| Compound | Symmetry | Theory | Remark | Result | lab value |
|---|---|---|---|---|---|
| C15 ZrV$_{2}$ | No. 227 | B3LYP | - | volume 18.0 Å³ per atom | volume 17.23 Å³/atom (diffraction) |
| Ti$_{2}$Ag | No. 139 | r²SCAN+D3 | - | formation energy -0.04 eV per atom | formation enthalpy -6.901 kJ/mol (powder, direct synthesis calorimetry) |
| rock-salt BaO | Fm-3m | B3LYP | - | formation energy -2.75 eV per atom | formation enthalpy -558 kJ/mol (298 K) |
| columbite cobalt niobate | - | revPBE | of the electrons alone, at long wavelengths | refractive index 2.65; birefringence 0.231 | - |
| Sr$_{2}$(VO)$_{3}$(SeO$_{3}$)$_{5}$ | No. 62 | r²SCAN+D4 | - | lattice constant a 16.649 Å; lattice constant b 10.631 Å; lattice constant c 9.028 Å | a = 16.921, b = 10.644, c = 9.059 Å (293 K, diffraction, on the paper's own axes) |
| monoclinic chromium(II) sulfide | - | BLYP | in its own antiferromagnetic order | net magnetic moment 0.00 μB per atom | - |
| full-Heusler Ni2HfSn | Fm-3m | r2SCAN | - | lattice constant a 6.221 Å | a = 6.24 Å (diffraction) |
| YAuGe | No. 186 | HSE06 | - | lattice constant a 4.439 Å; lattice constant c 7.318 Å | a = 4.406, c = 7.301 Å (single crystal, 295 K, single-crystal X-ray diffraction) |
| aluminum antimonide | No. 216 | PBEsol, at 300 K with vibrations, on the crystal relaxed again in that | - | volume 29.4 Å³ per atom | volume 28.86 Å³/atom (diffraction) |
| Fe2(SeO3)3 | P63/m | B3LYP | - | volume 15.4 Å³ per atom | volume 14.04 Å³/atom (293 K, diffraction) |
| CuAu-I-type platinum manganese | - | r²SCAN+D3 | - | formation energy -0.75 eV per atom | - |
| trogtalite (cobalt diselenide) | - | revPBE | - | calculated band gap 0.00 eV | band gap 0 eV (a metal, no gap) |